First-principles data

CuC2N2H10Cl4 (space group P21/c) by DFT-HSE06 => computed minimum direct band gap 2.85 eV
Ag2TeS3 (space group Cc) by DFT-HSE06 => computed minimum direct band gap 1.97 eV
FeAlTiO5 (iron aluminum titanium oxide) (space group Cmc21) by DFT-HSE06 => computed minimum direct band gap 3.81 eV
Mg2SiO4 (space group Cmc21) by DFT-HSE06 => computed minimum direct band gap 6.75 eV [expt.: Mg2SiO4 (Pnma): optical gap = 8.4 eV (optical absorption and reflectivity)]
Ag2GaAlS4 (silver gallium aluminum sulfide) (space group I-4) by DFT-HSE06 => computed minimum direct band gap 2.70 eV, density ρ 4.24 g/cm^3, energy relative to the most stable decomposition products 1 meV/atom
wurtzite CdO by DFT-HSE06 => computed minimum direct band gap 1.10 eV, density ρ 6.54 g/cm^3 [expt.: CdO (Fm-3m): smallest direct gap = 2.22 eV (polycrystal, optical, degenerate n-type, annealed at 800 C, Burstein-shifted, photocurrent spectroscopy); CdO (rock-salt, Fm-3m): density = 8.15 g/cm³]
scheelite WSrO4 (space group I41/a) by DFT-HSE06 => computed minimum direct band gap 6.07 eV, computed electronic band gap E_g with SOC included 6.03 eV
Li4ScF7 (space group F-43m) by DFT-HSE06 => computed minimum direct band gap 9.65 eV
LiRb2AsO4 (space group Cmc21) by DFT-HSE06 => computed minimum direct band gap 5.71 eV
MnTi3Se6 (manganese titanium selenide) (space group R-3) by DFT-HSE06 => computed minimum direct band gap 0.85 eV
MgZn2Se3 (magnesium zinc selenide) (space group Cc) by DFT-HSE06 => computed minimum direct band gap 2.73 eV, computed electronic band gap E_g with SOC included 2.60 eV, density ρ 4.48 g/cm^3, energy relative to the most stable decomposition products 11 meV/atom
Rb2B2Se7 (space group C2/c) by DFT-HSE06 => computed minimum direct band gap 2.89 eV